Computed values

r²SCAN gives AgIn2 [Fm-3m] a crystallographic density D_x of 7.73 g/cc, an energy relative to competing phases of -20 meV atom⁻¹, an energy of cohesion of 2.62 eV per atom and a DOS at the Fermi level of 0.34 per eV per atom.

r2SCAN+rVV10 gives AlNaSn5 [P21] a bulk elastic modulus of 42 GPa.

a model fitted to full electron-phonon transport (PBEsol, on bands fitted to HSE06's, with spin-orbit coupling) predicts that GaSe [P-6m2] has a highest direction-averaged hole power factor (PF), modeled by a fit to full matrix elements of 7.1 μW/(cm K²).

r²SCAN predicts that the wolframite-type MgMoO4(11-1) surface [P2/c] has a specific surface energy of 0.75 J/m^2.

r²SCAN predicts that CsSbSn [P3m1] has a crystallographic density D_x of 4.96 g/cc, an energy relative to competing phases of 9 meV atom⁻¹ and an energy of cohesion of 2.60 eV per atom.

r2SCAN+rVV10 gives AuGaO2 [R-3m] a ΔH_f of -1.38 eV per atom.

Boltzmann equation in PET-MAD, on a structure that the potential relaxed and DFT didn't gives O3Sc2 [C2/m] (temperature: 300) a ratio of coherences' conductivity κ_C to total lattice thermal conductivity at 300 K (Boltzmann equation, machine-learned force field) of 6.33 %, a relative contribution of four-phonon processes to the scattering of heat-carrying modes at 300 K, from the Boltzmann transport equation with a machine-learned potential of 6.7 %, a Λ at κ_cum/κ_L = 0.5 (MLP-based phonon BTE, 300 K) of 17.5 nm, a 300 K lattice thermal conductivity (LTC) along a from the Peierls–Boltzmann equation using a machine-learned potential of 8.10 W m-1 K-1, a κ_L along b at 300 K (BTE, MLIP) of 10.79 W m-1 K-1 and a c-axis lattice thermal conductivity at 300 K from the Boltzmann transport equation with a machine-learned potential of 6.94 W m-1 K-1. In the lab, O3Sc2 (Ia-3) shows a thermal conductivity of 16.5 W/(m K) (single crystal). In the lab, O3Sc2 (cubic, Ia-3) shows a thermal conductivity of 18 W/(m K).

r2SCAN+rVV10 predicts that SrAl2Ge2 [P-3m1] has a bulk elastic modulus of 63 GPa.

r²SCAN predicts that B4Ba2Ir3Os [P-4m2] has a V/N of 17.9 Å³ per atom.

r²SCAN predicts that AgPt2Sr2 [Immm] has a calculated band gap of 0.00 eV.

r²SCAN predicts that the (103) surface of Mg2BeSi3P6 [I-42d] (remark: may be polar) has a specific surface energy of 1.05 J/m^2.

r²SCAN predicts that GaLiPd2 [P4/mmm] has an electron-phonon resistivity at 300 K of 7.3 uOhm cm.

r²SCAN gives GeN2Zn [Pmc21] a V/N of 11.3 Å³ per atom. When GeN2Zn (Pna21) is measured, the volume is 11.40 Å³/atom (diffraction).

time-dependent r2SCAN gives CRu3V [Pm-3m] an energy loss at the strongest EEL peak by time-dependent density functional theory of 27.7 eV.

r2SCAN+D4 predicts that HgSe [P-3m1] has a ΔH_f of -0.14 eV per atom. Experiment gives HgSe (sphalerite, F-43m) a formation enthalpy of -58.6 kJ/mol.

r²SCAN predicts that ordered Ta0.2Nb0.8C [I4/m] has a ΔH_f of -0.65 eV per atom.